Calculated properties

rev-vdW-DF2 run on PdAlSn (space group F-43m) finished: electronic DOS in a window of about ±0.2 eV centered on the Fermi energy = 0.341 states/eV per atom, mean Fermi velocity ⟨v_F⟩ = 9.801 10⁵ m/s, G_VRH = 29.53 GPa, E_VRH = 80.29 GPa, C11 = 129.8 GPa, C12 = 78.16 GPa
PET-OMAD-S (machine-learned potential) run on CaCrO4 (space group I41/amd) finished: G_VRH = 31.31 GPa, E_VRH = 82.46 GPa, C11 = 138.1 GPa, C12 = 23.93 GPa, C13 = 45.46 GPa, C33 = 181.6 GPa
r2SCAN+D3(BJ) run on Zn2SeCl2 (space group C2/m, monoclinic) finished: unit-cell parameter a = 6.304 angstrom, lattice parameter b = 3.637 angstrom, unit cell dimension c = 8.804 angstrom, volumetric mass density = 4.617 g cm⁻³, mean distance to the closest neighbouring atom = 2.510 angstrom, average distance between Se and its 6 nearest neighbours = 2.613 angstrom
LDA run on Mn2Fe4Al3In3 (space group I4/mmm) finished: calculated band gap E_g = 0.00 eV
r2SCAN run on LuNi3Cu2 (space group P6/mmm) finished: mean atomic volume = 13.3 A^3/atom
r2SCAN run on zinc-blende AlAs (space group F-43m), +1% biaxial strain in the (111) plane finished: mean atomic volume = 23.2 A^3/atom [lab value: unstrained AlAs (F-43m): volume = 22.67 Å³/atom (diffraction)]
LDA run on In2GaAlP3Bi (space group Cm, monoclinic) finished: G_VRH = 33.54 GPa, E_VRH = 86.10 GPa, Hill-averaged Poisson ratio = 0.283, longitudinal sound velocity v_l (polycrystalline) = 4.586 km/s, transverse wave speed c_T in a polycrystalline solid = 2.521 km/s, Debye temperature from elastic constants = 287.2 K
PET-OMAD-S (machine-learned potential) run on SrCaO2 (space group P4/mmm), at 2 GPa finished: min. optical phonon freq. at Γ (imag. as negative) = 133.1 cm-1, mean κ_lat (T = 300 K) = 6.423 W/(m·K), κ_L (⊥ c, 300 K) = 6.863 W/(m·K), c-axis component of the lattice thermal conductivity tensor at room temperature = 5.543 W/(m·K), directionally averaged lattice thermal conductivity at room temperature without isotope scattering = 6.449 W/(m·K)
HSE06 run on Sc3K3Te5Se (space group Cm, monoclinic) finished: bulk elastic modulus = 33 GPa
PBEsol run on LiLaRhSb (space group F-43m) finished: calculated lowest direct band-gap energy E_dir = 1.051 eV
r2SCAN run on Al7Sr2Mg (space group P-4m2, tetragonal) finished: E_form = -0.25 eV per atom
r2SCAN+rVV10 run on W2YB6 (space group P6/mmm, hexagonal) finished: electronic DOS in a window of about ±0.2 eV centered on the Fermi energy = 0.420 states/eV per atom
LDA run on AuGeSb (space group P213) (remark: doubtful) finished: electronic DOS in a window of about ±0.4 eV centered on the Fermi energy = 0.392 states/eV per atom
sX-LDA run on AgGa2AsTe2 (space group I-4m2) finished: calculated band gap E_g = 0.44 eV
HSE06 run on wurtzite H4NF, external pressure of 3 GPa finished: relative change in volume ΔV/V_0 = -7.646 %
PBEsol run on VAu3SSe3 (space group R3m, rhombohedral), with the lattice vectors of Ag3VSSe3 finished: min. optical phonon freq. at Γ (imag. as negative) = 33.78 cm-1
r2SCAN+D3(BJ) run on NbLu2KO6 (space group C2/m, monoclinic) (remark: doubtful) finished: electron band mass = 3.01 mₑ
PBEsol run on Rb3KBrCl3F4 (space group Amm2, orthorhombic) finished: static dielectric constant κ = 9.0
r2SCAN run on 8H-SiC, (0001) biaxial strain, ε = +1% finished: mean atomic volume = 10.5 A^3/atom [lab value: unstrained SiC (8-layer polytype, P63mc): volume = 10.34 Å³/atom (diffraction)]
PBEsol run on ordered Cs0.5K0.5InO (space group Cm, monoclinic) finished: static dielectric constant κ = 11.7
SevenNet-l3i5 (machine-learned potential) run on AlNiCu4 (space group P4/mmm) finished: mean atomic volume = 12.1 A^3/atom
MACE-MPA-0+D3(BJ) (machine-learned potential) run on ordered In0.5Al0.5GaS3 (space group Cm, monoclinic) (remark: without LO-TO splitting) finished: highest phonon wavenumber at q = 0 (without LO–TO splitting) = 371 cm-1
BEEF-vdW run on Na2CdCl4 (space group Cmmm) finished: mean atomic volume = 25.9 A^3/atom
r2SCAN+rVV10 run on Pb2VBr6 (space group C2/m, monoclinic) (remark: without LO-TO splitting) finished: highest phonon wavenumber at q = 0 (without LO–TO splitting) = 220 cm-1